L10 PdFe [P4/mmm] was studied in DFT (r2SCAN), where its net magnetization equals 1.7 μ_B/atom. In experiments on PdFe (alloy, Fm-3m), the saturation moment per atom is 1.685 μB (magnetic induction).
BiMn2SbO6 [R3] (no spin) was studied in DFT (PBEsol) (remark: doubtful: it includes the strain energy of another functional's geometry), where its total energy relative to the ferromagnetically initialized calculation equals 1098 meV per Mn atom.
orthorhombic Al$_8$MoTi$_3$ [Imm2] was studied in PET-OMat-S (machine-learned potential), where its mean atomic volume equals 16 A^3/atom.
Within DFT (PBEsol), tetragonal HfSiTe [P4/nmm] is found to have a theoretical density of 8.833 g/cm³, an average nearest-neighbour interatomic distance of 2.744 Å, a lattice parameter along the a axis of 3.642 Å, a c of 9.473 Å and a mean Te-site bond distance (CN = 5) of 3.040 Å. When it is measured, the density is 8.47 g/cm³ (calculated from lattice parameters) and a = 3.67, c = 9.73 Å (diffraction).